Task: estimate the r2SCAN result for rhombohedral Bi4 Cd1 Ga4 Te1 (space group #160) (+3% biaxial strain in the (11-20) plane, other dimensions held).
Answer: mean NN distance 2.793 Å, minimum first-shell distance around Cd 2.892 Å and maximum distance from Cd to its first-shell neighbors 2.946 Å

Task: estimate the DD-RSH-CAM result for monoclinic K1 Lu2 Nb1 O6 (space group #12).
Answer: calculated VBM–CBM gap 6.75 eV

Task: estimate the r²SCAN+D3(BJ) result for monoclinic Ga2 Ge2 O7 (space group #12).
Answer: atomic volume 11.2 Å3/atom

Q: What does r2SCAN give for rhombohedral Ga3 Mn1 Ru4 (space group #166) (remark: not the ground state)?
A: The atomic volume is 13.4 Å3/atom.

Q: What does PBEsol give for orthorhombic Au3 Ba2 Ga1 (space group #25)?
A: The minimum optical phonon frequency ω_min at the Γ point (imaginary modes negative) is 48.61 cm⁻¹.

Q: What does PET-OMat-S (machine-learned potential) give for orthorhombic Co1 Ir1 W1 (space group #44)?
A: The G_VRH is 121.7 GPa, the Young's modulus (Voigt–Reuss–Hill average) is 318.4 GPa, the ν_VRH is 0.309, the longitudinal sound speed in the polycrystalline material is 5.014 km s⁻¹, the transverse sound velocity vt of the polycrystalline aggregate is 2.638 km s⁻¹ and the elastic-constant Debye temperature TD is 366.4 K.

When Au1 Bi1 Ca1 (F-43m) is measured, the volume is 26.80 Å³/atom (diffraction).
Q: What does PBEsol give for hexagonal Au1 Bi1 Ca1 (space group #186)?
A: The atomic volume is 25.4 Å3/atom.

Task: estimate the vdW-DF3-opt2 result for L1₂-ordered Pt3Ag (remark: doubtful).
Answer: density of states within about 0.2 eV of the Fermi energy 0.936 states/eV per atom

Q: What does LDA give for orthorhombic O2 Sr1 (space group #63)?
A: The calculated smallest valence-to-conduction band gap at the same k-point is 2.853 eV.

Task: estimate the LDA result for cubic Al1 Mn1 (space group #221).
Answer: total magnetic moment per atom 0.88 μ_B/atom

Q: What does HSE06 give for tetragonal Pd1 Pt2 Sc1 (space group #123)?
A: The atomic volume is 15.7 Å3/atom.

Task: estimate the HSE06 result for WAuSe4 (space group P2/m).
Answer: density of states within about 0.4 eV of the Fermi energy 0.329 states/eV per atom and highest Γ-point phonon frequency of the simulation cell 236.7 cm⁻¹

Task: estimate the HSE06 result for rhombohedral As1 Cs5 Cu1 Sb1 (space group #160).
Answer: calculated VBM–CBM gap 1.39 eV

Task: estimate the HSE06 result for tetragonal As1 B1 Si2 (space group #122) (at 4.5 GPa).
Answer: atomic volume 15.6 Å3/atom

Q: What does HSE06 give for hexagonal Mo1 N1 (space group #194)?
A: The density of states within about 0.2 eV of the Fermi energy is 0.275 states/eV per atom.

Task: estimate the HSE06 result for orthorhombic As1 Ca1 Cd1 Sb1 Sr1 (space group #36) (+1% uniaxial strain along [100]).
Answer: calculated smallest valence-to-conduction band gap at the same k-point 1.207 eV, strain energy per atom 0.699 meV per atom and uniaxial stress σ (positive in tension) 0.755 GPa